PBE gives CsCl-type IrAl a mean atomic volume of 13.7 Å^3/atom.
r2SCAN gives cubic disilver oxide a mean atomic volume of 17.9 Å^3/atom. In the lab, it shows a volume of 17.50 Å³/atom (diffraction).
PBEsol gives anatase titanium(IV) oxide (I4₁/amd) a mean atomic volume of 11.3 Å^3/atom. Experimentally, it has a volume of 11.17 Å³/atom (diffraction).
PBEsol gives sodium lithium sulfide (NaLi₂S₃) (Amm2) a mean atomic volume of 18.5 Å^3/atom.
PBEsol gives scandium aluminum indium nitride (Sc₆Al₃InN₁₀) (Pm) a mean atomic volume of 10.5 Å^3/atom.
PET-OMat-S (machine-learned potential) gives CoPtRhCuAl8 (Cmmm) a mean atomic volume of 16.6 Å^3/atom.
GFN1-xTB (tight binding) gives cobalt platinum nickel silicide (CoPtNi₂Si₄) (P2₁/m) (remark: doubtful: it relaxed to a cell whose proportions differ from the given one's by over 8%) a mean atomic volume of 14.0 Å^3/atom.
MACE-MPA-0 (machine-learned potential) predicts that Al₃Sb₂P (Cmc2₁) has a mean atomic volume of 26.3 Å^3/atom.
PET-MAD-S 1.6 (machine-learned potential) gives CdHg₂STe₂ (P3m1) a mean atomic volume of 32.1 Å^3/atom.
rev-vdW-DF2 gives SrCaBr₂Cl₂ (R3m) a mean atomic volume of 29.5 Å^3/atom.
r2SCAN gives tungsten molybdenum oxide (WMoO₆) (Imma) a mean atomic volume of 14.1 Å^3/atom.
SCAN gives zincblende aluminum monophosphide a mean atomic volume of 20.5 Å^3/atom.
PBEsol predicts that scandium aluminum nitride (ScAlN₂) (P3m1) has a mean atomic volume of 12.2 Å^3/atom.
PBEsol predicts that YAlO3 (Pnma) has a mean atomic volume of 10.2 Å^3/atom. In the lab, YAlO3 (P63/mmc) shows a volume of 12.34 Å³/atom (diffraction).
r2SCAN gives rocksalt lead monoselenide a mean atomic volume of 29.5 Å^3/atom. Measurements on it find a volume of 28.67 Å³/atom (298 K, diffraction).
PBEsol predicts that aluminum gallium hydride (Al₃GaH₁₂) (R3̄m) has a mean atomic volume of 11.6 Å^3/atom.
PET-OMat-S+D3(BJ) (machine-learned potential) gives BiSbS₃ (R3m) a mean atomic volume of 24.7 Å^3/atom.
SevenNet-l3i5 (machine-learned potential) gives the Re-Fe compound ReFe₃ (P6₃/mmc) a mean atomic volume of 11.4 Å^3/atom.
PET-MAD-S 1.6 (machine-learned potential) gives Al₂AsSb (P3m1) a mean atomic volume of 26.2 Å^3/atom.
PBE gives cesium copper hafnium nitride (CsCuHfN₂) (P4̄m2) a mean atomic volume of 20.0 Å^3/atom.
PET-OMat-S (machine-learned potential) gives Fe2Co (Fmmm) a mean atomic volume of 11.5 Å^3/atom.
r2SCAN predicts that Ta₄MoWC₂N₄ (Cm) has a mean atomic volume of 11.4 Å^3/atom.
PET-OMat-S (machine-learned potential) predicts that HfTiGe2Si2 (F222) has a mean atomic volume of 16.2 Å^3/atom.
PBEsol gives SiC₂O₆ (C222) a mean atomic volume of 9.8 Å^3/atom.
PBE+D3(BJ) predicts that GeSSe (P3m1) has a mean atomic volume of 20.6 Å^3/atom.
LDA gives CsCl-type TmZn a mean atomic volume of 20.4 Å^3/atom. In the lab, it shows a volume of 21.70 Å³/atom (diffraction).
PBEsol gives SnPbGeSiO8 (Pmmm) a mean atomic volume of 11.0 Å^3/atom.
PBE predicts that WN (P63/mmc) has a mean atomic volume of 10.1 Å^3/atom. Experimentally, WN (P-6m2) has a volume of 10.23 Å³/atom (diffraction).
revPBE gives cadmium zinc selenide (CdZnSe₂) (P4̄m2) a mean atomic volume of 27.2 Å^3/atom.
LDA predicts that yttrium indium gallium nitride (Y₃In₃Ga₂N₈) (Cm) has a mean atomic volume of 12.3 Å^3/atom.
PBE gives MgCd2Zn3O6 (Cm) a mean atomic volume of 13.7 Å^3/atom.
AM05 gives Mg₃Zn₃Te₂Se₄ (Cm) a mean atomic volume of 26.5 Å^3/atom.